- SrCuMn2O6 [C2/m]: DFT-PBE mean atomic volume 13.2 Å³ per atom
- Mn3FeP4 [Cc]: DFT-r2SCAN formation energy per atom -0.50 eV/atom
- Ba3EuO3Cl3 [R3, no. 146]: DFT-r2SCAN (remark: the magnetic order is undecided) max. atomic moment 5.92 μB, saturation magnetic polarisation Js 0.27 T, energy by which FM order is favored over the best competing order 0.0 meV per magnetic atom
- LaCo2B2 [I4/mmm, no. 139]: DFT-r2SCAN crystal density 7.01 g/cm3, E_compound − E_competing phases -64 meV/atom, cohesive energy (E_coh) 5.59 eV/atom, DOS at EF 0.40 per eV per atom
- V2OI2 [I4/mmm, no. 139]: r²SCAN+rVV10 formation energy per atom -1.25 eV/atom
- AcPo [Fm-3m, no. 225]: DFT-PBE mean atomic volume 40.4 Å³ per atom
- CaMgSi [Pnma, no. 62]: GW (G₀W₀@r²SCAN) theoretical band gap 0.49 eV [observed: band gap 0.26 eV (photoemission)]
- HfGeSe [P4/nmm, no. 129]: DFT-r2SCAN total magnetic moment per atom 0.00 μB/atom
- CrF3 [Pm-3m, no. 221]: DFT-PBE formation energy per atom -2.63 eV/atom [observed: CrF3 (R-3c): formation enthalpy -265.2 kcal/mol (298 K)]
- K4MnCl6 [Im-3m, no. 229]: r²SCAN+U+rVV10 total magnetic moment per atom 0.00 μB/atom
- Li7Mg2F11 [P1, no. 1]: DFT-r2SCAN mean atomic volume 9.2 Å³ per atom
- LaCo4Si2B2 [P-4, no. 81]: DFT-PBE total magnetic moment per atom 0.00 μB/atom
- La7B2N9 [P3, no. 143]: r²SCANh theoretical minimum direct band gap 1.57 eV, crystal density 6.41 g/cm3, E_compound − E_competing phases 54 meV/atom
- ThCo2Al2 [I4/mmm, no. 139]: DFT-r2SCAN mean atomic volume 17.2 Å³ per atom
- Y6CoTe2 [Amm2, no. 38]: DFT-r2SCAN max. atomic moment 1.31 μB, saturation magnetic polarisation Js 0.00 T, Fermi-level spin polarization magnitude 0.0 %, energy by which FM order is favored over the best competing order -16 meV per magnetic atom
- LiGaH4 [Pmn2_1, no. 31]: DFT-HSE06 theoretical band gap 5.64 eV
- BaW3N6 [P6_3/mcm, no. 193]: DFT-r2SCAN formation energy per atom -0.43 eV/atom
- IrSbTe [P2_13, no. 198]: DFT-HSE06 theoretical band gap 1.23 eV
- TcMn6Ir6 [Cmcm, no. 63]: DFT-r2SCAN crystal density 14.41 g/cm3, E_compound − E_competing phases 128 meV/atom, cohesive energy (E_coh) 5.58 eV/atom, DOS at EF 0.56 per eV per atom
- NiFeF6 [P2_1/c, no. 14]: DFT-r2SCAN max. atomic moment 3.95 μB, saturation magnetic polarisation Js 0.00 T, energy by which FM order is favored over the best competing order -14 meV per magnetic atom
- CeRe4B4 [P4_2/n, no. 86]: DFT-PBE formation energy per atom -0.34 eV/atom
- Rb2FeO3 [Cmcm]: DFT-r2SCAN formation energy per atom -1.62 eV/atom
- Y2FeCrO6 [P2_1/c, no. 14]: r²SCAN+U max. atomic moment 3.94 μB, saturation magnetic polarisation Js 0.00 T, energy by which FM order is favored over the best competing order -94 meV per magnetic atom
- Cs2TiI4Br2 [I4/mmm, no. 139]: r²SCAN+rVV10 crystal density 4.65 g/cm3, cohesive energy (E_coh) 3.16 eV/atom